Computed values

| compound | symmetry | case | functional | result | experiment |
|---|---|---|---|---|---|
| La₃In₂ intermetallic | I4/mmm | - | PBEsol | wavenumber of the lowest-lying optical phonon at the Brillouin zone centre (negative if imaginary) 31.68 cm⁻¹ | - |
| Lu₂Zr₂Se₇ (lutetium zirconium selenide) | Fd3̄m | - | SevenNet-l3i5 (machine-learned potential) | wavenumber of the lowest-lying optical phonon at the Brillouin zone centre (negative if imaginary) -40.18 cm⁻¹ | - |
| Ga₃BP₄ | R3m | ε = +2% along [0001], all other strain components zero | PBEsol | wavenumber of the lowest-lying optical phonon at the Brillouin zone centre (negative if imaginary) 69.96 cm⁻¹ | - |
| CaMgS2 | Cmcm | - | LDA | wavenumber of the lowest-lying optical phonon at the Brillouin zone centre (negative if imaginary) 89.79 cm⁻¹ | - |
| magnesium selenide | P4₂/mnm | +0.8% isotropic strain within the (100) plane | PBEsol | wavenumber of the lowest-lying optical phonon at the Brillouin zone centre (negative if imaginary) 24.97 cm⁻¹; ε_∞ (isotropic average) 4.542; static refractive index n(0) averaged over directions 2.131 | unstrained MgSe (rock salt, Fm-3m): electronic permittivity = 5.9, refractive index = 2.44 (at 589 nm) |
| Ba2SrTi3O9 | P3m1 | - | MACE-MPA-0 (machine-learned potential) | wavenumber of the lowest-lying optical phonon at the Brillouin zone centre (negative if imaginary) 92.73 cm⁻¹ | - |
| CdAs₂PbO₆ | R3 | - | PBEsol | wavenumber of the lowest-lying optical phonon at the Brillouin zone centre (negative if imaginary) 58.47 cm⁻¹; ε_∞ (isotropic average) 4.849; static refractive index n(0) averaged over directions 2.202 | - |
| InAl3N2As2 | P3m1 | at 5 GPa | r²SCAN | wavenumber of the lowest-lying optical phonon at the Brillouin zone centre (negative if imaginary) 53.70 cm⁻¹ | - |
| rutile germanium dioxide | P4₂/mnm | - | LDA | wavenumber of the lowest-lying optical phonon at the Brillouin zone centre (negative if imaginary) 148.5 cm⁻¹; ε_∞ (isotropic average) 4.298; static refractive index n(0) averaged over directions 2.073; linear birefringence (e-ray index minus o-ray index) 0.076 | electronic permittivity = 4.4 (along c), refractive index = 2.016 (crystalline, 6-coordinated Ge, at 589 nm, mean over crystal directions if anisotropic); GeO2 (hexagonal, P3121): size of the birefringence = 0.04 |
| Tb₂B (terbium boride) | R3̄m | - | PBEsol | wavenumber of the lowest-lying optical phonon at the Brillouin zone centre (negative if imaginary) 87.00 cm⁻¹ | - |
| RuCoNiAl₃ intermetallic | P3m1 | - | PBEsol | wavenumber of the lowest-lying optical phonon at the Brillouin zone centre (negative if imaginary) 189.8 cm⁻¹; phonon-limited in-plane resistivity ρ_ab at 300 K 8.936 uOhm cm; c-axis electron-phonon resistivity at 300 K 8.239 uOhm cm; λ_ep 0.160; 300 K electron mean free path 23.46 nm | - |
| rutile vanadium dioxide | P4₂/mnm | +0.75% isotropic strain within the (110) plane | PBEsol | wavenumber of the lowest-lying optical phonon at the Brillouin zone centre (negative if imaginary) -263.5 cm⁻¹ | - |
| β-mercury sulfide | - | +1% uniaxial deformation along [001] | BLYP | wavenumber of the lowest-lying optical phonon at the Brillouin zone centre (negative if imaginary) 132.6 cm⁻¹ | - |
| TiTa₄ intermetallic | R3̄m | - | PBEsol | wavenumber of the lowest-lying optical phonon at the Brillouin zone centre (negative if imaginary) 92.01 cm⁻¹ | - |
| LaRh₂B₂C | I4/mmm | - | r²SCAN | wavenumber of the lowest-lying optical phonon at the Brillouin zone centre (negative if imaginary) 105.4 cm⁻¹ | - |
| Al5As4Sb | Imm2 | - | PET-OMAD-S (machine-learned potential) | wavenumber of the lowest-lying optical phonon at the Brillouin zone centre (negative if imaginary) 61.40 cm⁻¹; orientation-averaged phonon thermal conductivity at 300 K 32.63 W/m·K; average lattice thermal conductivity of the isotopically pure crystal at 300 K 32.89 W/m·K | - |